* FePdAs<sub>2</sub>Se<sub>2</sub> (space group P2<sub>1</sub>): r²SCAN average volume per atom 17.1 Å3/atom
* Au<sub>3</sub>SbSe<sub>4</sub> (space group P2<sub>1</sub>/m): r²SCAN+rVV10 average volume per atom 23.9 Å3/atom
* In4C (space group P-3): r²SCAN average volume per atom 23.2 Å3/atom
* Sc2VTe5 (space group C2/m): r²SCAN+rVV10 average volume per atom 28.6 Å3/atom
* BaYNiO4 (space group P4/mmm): r²SCAN+U average volume per atom 14.9 Å3/atom
* CdZnSn<sub>2</sub>Sb<sub>4</sub> (space group P2<sub>1</sub>): r²SCAN+rVV10 average volume per atom 28.3 Å3/atom
* Co<sub>2</sub>Zr<sub>2</sub>TaN<sub>5</sub> (space group Cm): r²SCAN+rVV10 average volume per atom 10.9 Å3/atom
* Al<sub>2</sub>WO<sub>5</sub> (space group P-1): r²SCAN average volume per atom 10.4 Å3/atom
* Ag<sub>2</sub>NbO<sub>3</sub> (space group P2<sub>1</sub>/c): r²SCAN average volume per atom 14.2 Å3/atom
* NiCuAg<sub>3</sub> (space group P-3): r²SCAN average volume per atom 14.8 Å3/atom
* dysprosium orthovanadate (space group I4<sub>1</sub>/amd): r²SCAN average volume per atom 13.3 Å3/atom [experiment: volume = 13.34 Å³/atom (diffraction)]
* Cs<sub>2</sub>NiFeO<sub>4</sub> (space group P222<sub>1</sub>): HSE average volume per atom 18.1 Å3/atom
* PtMoS<sub>4</sub> (space group P312): r²SCAN+rVV10 average volume per atom 18.6 Å3/atom
* Ti<sub>3</sub>V<sub>2</sub>MoB<sub>12</sub> (space group P6/mmm): r²SCAN average volume per atom 8.3 Å3/atom
* strontium indium oxide (space group Cmcm): r²SCAN average volume per atom 13.4 Å3/atom [experiment: SrIn2O4 (Pnma): volume = 13.10 Å³/atom (diffraction)]
* TcAlC2 (space group P63/mmc): r²SCAN average volume per atom 9.4 Å3/atom